First-principles data

r2SCAN run on CsCl-type ScRu finished: average volume per atom = 16.3 Å³ per atom [experiment: volume = 16.43 Å³/atom (diffraction)]
r2SCAN+U run on Cs2VF7 in P4/nmm finished: average volume per atom = 21.1 Å³ per atom
r2SCAN+rVV10 run on HgPt(CN)2 in Pmn21, orthorhombic finished: average volume per atom = 16.1 Å³ per atom
r2SCAN run on Ca2Ir3Si in P63/mmc, hexagonal finished: average volume per atom = 17.1 Å³ per atom
r2SCAN run on BeSiN2 in R3m finished: average volume per atom = 8.4 Å³ per atom [experiment: BeSiN2 (Pna21): volume = 8.36 Å³/atom (diffraction)]
r2SCAN+U run on LiCo2(PO4)2 in C2, monoclinic finished: average volume per atom = 13.2 Å³ per atom
r2SCAN run on Li2BeH4 in R-3 finished: average volume per atom = 13.4 Å³ per atom [experiment: Li2BeH4 (P21/c): volume = 8.76 Å³/atom (293 K, diffraction)]
r2SCAN run on KFeAs2 in Cm, monoclinic finished: average volume per atom = 24.3 Å³ per atom
r2SCAN run on DyRh4In3 in I4/mmm finished: average volume per atom = 17.1 Å³ per atom
HSE06 run on Li4PbO4 in Cmcm, orthorhombic finished: average volume per atom = 10.8 Å³ per atom [experiment: volume = 10.99 Å³/atom (diffraction)]
r2SCAN+U run on MgV4O5 in I4/m, tetragonal finished: average volume per atom = 9.9 Å³ per atom
r2SCAN+rVV10 run on MnSnTe5 in I-4, tetragonal finished: average volume per atom = 33.5 Å³ per atom
PBE run on YCu2BS4 in Ama2, orthorhombic finished: average volume per atom = 17.1 Å³ per atom
r2SCAN run on CdBeS2 in F-43m, cubic finished: average volume per atom = 19.8 Å³ per atom
r2SCAN run on LiMgIr in Pnma, orthorhombic finished: average volume per atom = 14.6 Å³ per atom
PBE run on BiPO4 in P3121, trigonal finished: average volume per atom = 13.6 Å³ per atom [experiment: volume = 15.08 Å³/atom (diffraction)]
r2SCAN+rVV10 run on PbO2 in P-3m1, trigonal finished: average volume per atom = 14.3 Å³ per atom [experiment: PbO2 (P42/mnm): volume = 13.88 Å³/atom (diffraction)]
HSE06 run on Lu2AuO2F3 in C2/m, monoclinic finished: average volume per atom = 14.7 Å³ per atom
r2SCAN run on GaTaO4 in I41md, tetragonal finished: average volume per atom = 10.8 Å³ per atom
PBE run on Ba2CdP2 in Ibam, orthorhombic finished: average volume per atom = 31.0 Å³ per atom
r2SCAN run on FeSb2 in Pnnm finished: average volume per atom = 21.1 Å³ per atom [experiment: volume = 20.94 Å³/atom (diffraction)]
r2SCAN run on RbKCeTaO5 in P4/nmm, tetragonal finished: average volume per atom = 17.2 Å³ per atom
r2SCAN run on Mn2Ni4Al2H in P4mm, tetragonal finished: average volume per atom = 10.9 Å³ per atom
r2SCAN run on AlOsO4 in Cmmm, orthorhombic finished: average volume per atom = 9.9 Å³ per atom